Calculated properties

When SnSi₅ [P3m1, no. 156] is calculated with GFN1-xTB (tight binding), the atomic volume is 23.4 Å³ per atom.
When PTaO₄ [Cmmm, no. 65] is calculated with RPBE (remark: doubtful: it includes the strain energy of another functional's geometry), the enthalpy of formation is -1.67 eV per atom.
We ran DFT (PBE) on VNbN₂ [P-6m2, no. 187] (+3% isotropic strain within the (11-20) plane) and found that its atomic volume is 10.1 Å³ per atom.
We ran DFT-LDA on nisbite (nickel diantimonide) (-0.5% isotropic strain within the (010) plane) and found that its atomic volume is 20.2 Å³ per atom. Measurements on unstrained NiSb2 (Pnnm) find a volume of 20.95 Å³/atom (diffraction).
We ran SCAN on Fe₅Co₂Ni₃ [P2/m, no. 10] (uniaxially strained by +2% along [010]) and found that its density of states within about 0.2 eV of the Fermi energy is 0.714 states/eV per atom, its spin polarization near EF is -61.63 % and its highest spin magnetic moment among all atomic sites is 2.850 μ_B.
We ran DFT (PBE) on SrPbDySbO₆ [F-43m, no. 216] and found that its net spin moment is 0.50 Bohr magnetons per atom.
When InAl₅As₆ [Pmm2, no. 25] is calculated with SevenNet-0 (machine-learned potential), the bulk modulus B0 is 62 GPa.
We ran DFT (PBE) on ordered Zr₀.₂₅Ti₀.₇₅O₂ [Cmmm, no. 65] (+4.5% shear, axes [100] and [010]) and found that its harmonic mean of the directional hole effective masses is 3.567 m₀.
We ran PBE+D3(BJ) on VBrCl [Cm, no. 8] (P = 1 GPa) and found that its atomic volume is 21.4 Å³ per atom.
We ran vdW-DF-C09 on CaFeCO₂ [P4/mmm, no. 123] and found that its density of states within about 0.2 eV of the Fermi energy is 0.382 states/eV per atom, its spin polarization near EF is -8.26 % and its highest spin magnetic moment among all atomic sites is 1.732 μ_B.
When RbInZr₂O₆ [I-42m, no. 121] is calculated with HSE06@PBE, the calculated bandgap energy is 3.13 eV.
When PtNiGeSi [Pm] is calculated with DFT (PBEsol), the density of states within about 0.2 eV of the Fermi energy is 0.253 states/eV per atom.
When LaGaGe [P-6m2, no. 187] is calculated with DFT (PBEsol) (remark: doubtful), the density of states within about 0.2 eV of the Fermi energy is 0.228 states/eV per atom.
We ran MACE-MPA-0 (machine-learned potential) on a sheet of GeSb2S4 (remark: without LO-TO splitting) and found that its highest-frequency Γ mode without LO–TO splitting is 283 cm^-1.
We ran LAK on Al₅BAs₆ [P3m1, no. 156] and found that its atomic volume is 22.1 Å³ per atom.
We ran rVV10 on graphite (C) [P63/mmc] and found that its atomic volume is 8.9 Å³ per atom. As measured, it has a volume of 8.82 Å³/atom (diffraction).
When ferroelectric LiTaO3 [R3c] is calculated with DFT (PBEsol), the GH is 91.49 GPa, the Hill Young's modulus EH is 222.9 GPa, the stiffness matrix element C11 is 236.2 GPa, the stiffness matrix element C12 is 51.69 GPa and the stiffness matrix element C13 is 86.23 GPa. Measurements on it find a shear modulus of 92.02 GPa (trigonal, 298 K, Hill average of measured adiabatic single-crystal elastic constants), a Young's modulus of 200 GPa (approximate value), a C11 of 228 GPa (single crystal, 298 K, constant electric field), a C12 of 47 GPa (single crystal, 298 K, constant field) and a C13 of 83.6 GPa (at constant electric field, at about 296 K, from ultrasonic velocities, on a single crystal).
We ran PET-OMAD-S (machine-learned potential) on ordered InP₀.₅As₀.₂₅Sb₀.₂₅ [Pmm2, no. 25] and found that its atomic volume is 28.2 Å³ per atom.
We ran HSE06@PBE on ordered Mg₀.₂₅Zn₀.₇₅O [Pm, no. 6] and found that its calculated bandgap energy is 3.10 eV. In experiments on Mg0.25Zn0.75O (alloy, P63mc), the band gap is 3.83 eV (film, optical absorption).
We ran DFT-LDA on full-Heusler Co₂MnGa and found that its net spin moment is 1.01 Bohr magnetons per atom. In the lab, it shows a saturation moment per atom of 1.012 μB (L21 full Heusler (Cu2MnAl type), magnetometry).
When NaMnH3 [Pm-3m] (+1.5% biaxial strain in the (111) plane) is calculated with MS2 (remark: not the ground state), the calculated bandgap energy is 1.22 eV.
When ordered Ba₀.₅Ca₀.₅ZrO₃ [Cmmm, no. 65] is calculated with DFT (PBEsol), the calculated bandgap energy is 3.10 eV.
When a sheet of As4S3Se3 (-1% biaxial strain in its plane) is calculated with DFT (PBE), the E_strain is 1.512 meV per atom and the mean in-plane 2D stress (positive = tensile) is -0.507 N/m.
We ran DFT (PBE) on CaPb3 [Pm-3m] (remark: doubtful) and found that its density of states within about 0.2 eV of the Fermi energy is 0.383 states/eV per atom and its Fermi velocity averaged over the Fermi surface is 4.858 10⁵ m/s.